DFT results

We ran PBE on KSrCO3F (#187) (+2% biaxial strain parallel to (0001), zero out-of-plane strain) and found that its calculated minimum direct energy gap is 3.969 eV. Measurements on unstrained KSrCO3F (P-6m2) find an optical gap of 6.36 eV (single crystal, UV transmission cut-off wavelength). When NaYAsBr (#160) is calculated with LDA (VWN), the calculated minimum direct energy gap is 2.027 eV. We ran HSE06@PBE on InB7N8 (#38) and found that its calculated minimum direct energy gap is 2.069 eV. We ran r²SCAN on β-Si3N4 and found that its calculated minimum direct energy gap is 5.096 eV. In experiments on Si3N4 (γ, spinel, Fd-3m), the band gap is 5.05 eV. We ran HSE06 on GaScInN3 (P3m1) and found that its calculated minimum direct energy gap is 2.675 eV. We ran LAK on CsI (#221) (keeping the CsBr lattice) and found that its calculated minimum direct energy gap is 4.341 eV. Experimentally, unstrained CsI (Pm-3m) has a band gap of 6.4 eV. We ran PBE on MoSi2-type OsAl2 (ε_biax = -0.8% in the (001) plane) and found that its calculated minimum direct energy gap is 1.274 eV. We ran GW (G0W0 from PBE) on Al3PAs2 (#44) (ε_[100] = +2%, uniaxial) and found that its calculated minimum direct energy gap is 2.361 eV. We ran PBE on ScBiAl2O6 (#146) (ε_[1-100] = +0.8%, uniaxial) and found that its calculated minimum direct energy gap is 3.058 eV. When CaMgRb2F6 (#225) (ε_[001] = +1%, uniaxial) is calculated with HSE06@PBE, the calculated minimum direct energy gap is 8.876 eV. We ran HSE06 on cubic InAs (#216) (ε_biax = -2% in the (001) plane) and found that its calculated minimum direct energy gap is 0.472 eV. In experiments on unstrained InAs (F-43m), the band gap is 0.36 eV. When HfSSe (#10) is calculated with GW (G0W0 from PBE), the calculated minimum direct energy gap is 1.392 eV. When ordered W0.5Mo0.5Te2 (#8) is calculated with LDA, the calculated minimum direct energy gap is 0.981 eV. We ran HSE06@PBE on LaLuNb2O8 (#5) and found that its calculated minimum direct energy gap is 5.746 eV. We ran PBE+D3 on Al4P2AsSb (#8) (ε_[010] = -1.5%, uniaxial) and found that its calculated minimum direct energy gap is 0.823 eV. We ran GW (G0W0 from PBE) on KLi2BN2 (#139) (+1.5% biaxial strain parallel to (110), zero out-of-plane strain) and found that its calculated minimum direct energy gap is 5.676 eV. We ran PBE on Al3V3N8 (#166) (ε_biax = -4.5% in the (0001) plane) (remark: doubtful: the gap is so narrow that the bands may be crossed or inverted) and found that its calculated minimum direct energy gap is 0.255 eV. We ran PBEsol on zincblende ZnS and found that its calculated minimum direct energy gap is 2.077 eV. Experiment gives it a band gap of 3.6 eV (sphalerite). We ran HSE06@PBE on ordered In1.5Ga0.5S3 (#146) (+1.5% [11-20] uniaxial strain, lateral dimensions fixed) (remark: doubtful: the step to a band edge, which was taken from another method's bands, may not hold here) and found that its calculated minimum direct energy gap is 1.069 eV. We ran GLLB-SC on PbZrO3 (#38) (ε_[010] = -1%, uniaxial) and found that its calculated minimum direct energy gap is 5.026 eV. We ran PBE0 on SrMg2N2 (#164) (ε_biax = -3.6% in the (0001) plane) and found that its calculated minimum direct energy gap is 3.523 eV. When Ti3SiO8 (#12) (ε_biax = -1% in the (001) plane) is calculated with GW (G0W0 from PBE), the calculated minimum direct energy gap is 3.009 eV. We ran r²SCANh+D4 on La2O3 (#191) (starting from the P321 structure) and found that its calculated minimum direct energy gap is 3.159 eV. When La2O3 (C-form, Ia-3) is measured, the optical gap is 5.6 eV (film, onset of strong absorption, UV absorption edge). We ran HSE06 on open-framework Si (Si24) (ε_biax = -1.5% in the (001) plane) and found that its calculated minimum direct energy gap is 1.121 eV. In experiments on unstrained Si (Cmcm), the smallest direct gap is 1.51 eV (single crystal, optical absorption). We ran GLLB-SC on BaSrHfZrO6 (#216) (ε_biax = +2% in the (001) plane) and found that its calculated minimum direct energy gap is 6.282 eV. When cubic ZrO2 (Fm-3m) (at 7.5 GPa) is calculated with mBJ, the calculated minimum direct energy gap is 4.977 eV. In the lab, ZrO2 (monoclinic, P21/c) at ambient pressure shows a smallest direct gap of 5.3 eV (electron energy loss spectroscopy). When TiSi2C3 (#119) is calculated with GW (G0W0 from PBE), the calculated minimum direct energy gap is 1.334 eV. We ran HSE06@PBE on ordered Cd0.75Zn0.25Te (#8) (+3% biaxial strain parallel to (001), zero out-of-plane strain) and found that its calculated minimum direct energy gap is 1.175 eV. When K2SeO (#186) (ε_[0001] = +0.8%, uniaxial) is calculated with PBE0@PBE, the calculated minimum direct energy gap is 2.925 eV. When wurtzite SiGe (P63mc) (+1.2% uniaxial strain along [11-20]) is calculated with GW (G0W0 from LDA), the calculated minimum direct energy gap is 0.693 eV. We ran HSE06@PBE on K2NbBiO6 (Fm-3m) and found that its calculated minimum direct energy gap is 1.840 eV. When TiGeO4 (#65) (ε_biax = +1% in the (010) plane) is calculated with PBE, the calculated minimum direct energy gap is 1.256 eV.